Calculated properties

Task: estimate the GW (G₀W₀@PBE) result for trigonal LiNbO<sub>3</sub>.
Answer: calculated smallest direct gap 5.033 eV
In experiments on it, the smallest direct gap is 4.12 eV (optical absorption).

Q: What does PBEsol give for antiperovskite Ca<sub>3</sub>PbO?
A: The bulk modulus is 57 GPa.

Q: What does AM05 give for ordered HgSe<sub>0.5</sub>Te<sub>0.5</sub> [R3m, No. 160] (using the Cd<sub>2</sub>SeTe cell parameters)?
A: The minimum optical phonon frequency ω<sub>min</sub> at the Γ point (imaginary modes negative) is 15.45 cm^-1.

Q: What does PBE give for In2Ga3AlN6 [P3m1] (-0.8% biaxial strain in the (11-20) plane)?
A: The average electron effective mass is 0.11 m_0.

Task: estimate the HSE06 result for TaVO<sub>5</sub> [P2<sub>1</sub>/m, No. 11] (biaxially strained by +2.4% in the (001) plane).
Answer: calculated E<sub>g</sub> 3.0 eV

Q: What does rVV10 give for SnO [Pmn2<sub>1</sub>, No. 31] (biaxially strained by -2.4% in the (010) plane)?
A: The minimum optical phonon frequency ω<sub>min</sub> at the Γ point (imaginary modes negative) is 93.70 cm^-1.

Q: What does PBE give for CdMgSSe [Cm, No. 8]?
A: The average electron effective mass is 0.17 m_0.

Q: What does PBEsol give for HgGeSe2 [Pmn21]?
A: The cell length a is 3.916 Å, the unit cell dimension b is 4.560 Å, the lattice parameter c is 10.51 Å, the mass density is 7.629 g/cm³, the average nearest-neighbor distance ⟨d<sub>NN</sub>⟩ is 2.484 Å and the shortest center-to-vertex distance in the Se coordination polyhedron is 2.418 Å.

Task: estimate the PBE result for HfSi2N4 [Pm].
Answer: mass density 5.568 g/cm³, average nearest-neighbor distance ⟨d<sub>NN</sub>⟩ 1.798 Å, cell length a 7.854 Å, unit cell dimension b 3.084 Å, lattice parameter c 7.868 Å and β (conventional cell) 114.5 degrees

Q: What does GW (G₀W₀@PBE) give for MgS<sub>2</sub> [R-3m, No. 166] (+1.5% [0001]/[1-100] shear strain)?
A: The calculated E<sub>g</sub> is 2.4 eV.

Q: What does PBE give for ordered Cs<sub>0.5</sub>K<sub>0.5</sub>Br [R-3m, No. 166] (at 2 GPa)?
A: The shear modulus (VRH average) is 7.52 GPa, the isotropic Young's modulus in the Voigt–Reuss–Hill (VRH) scheme is 20.12 GPa, the single-crystal elastic constant C11 is 29.97 GPa, the single-crystal elastic constant C12 is 12.55 GPa and the single-crystal elastic constant C13 is 18.70 GPa.

Task: estimate the rigid-ion Morse (force field) result for ordered Sn<sub>0.25</sub>Si<sub>0.75</sub>O<sub>2</sub> [P3m1, No. 156].
Answer: average volume per atom 20 Å^3/atom

Task: estimate the LAK result for cubic GaN.
Answer: average volume per atom 12 Å^3/atom
When GaN (P63mc) is measured, the volume is 11.52 Å³/atom (diffraction).

Q: What does PET-OMAD-S (machine-learned potential) give for HfSiC<sub>2</sub> [P6<sub>3</sub>mc, No. 186]?
A: The bulk modulus is 165 GPa.

Q: What does PBEsol give for Ba<sub>2</sub>ZrNbO<sub>6</sub> [P4/mmm, No. 123]?
A: The density of electronic states g(E) within roughly 0.2 eV on either side of the Fermi level is 0.203 states/eV per atom.

Q: What does PBE give for FeSb3 [Im-3]?
A: The cell length a is 9.183 Å, the mass density is 7.224 g/cm³, the average nearest-neighbor distance ⟨d<sub>NN</sub>⟩ is 2.553 Å, the shortest center-to-vertex distance in the Sb coordination polyhedron is 2.553 Å and the longest Sb bond length in the first coordination shell is 2.553 Å.
In the lab, FeSb3 (Im-3) shows a = 9.212 Å (skutterudite).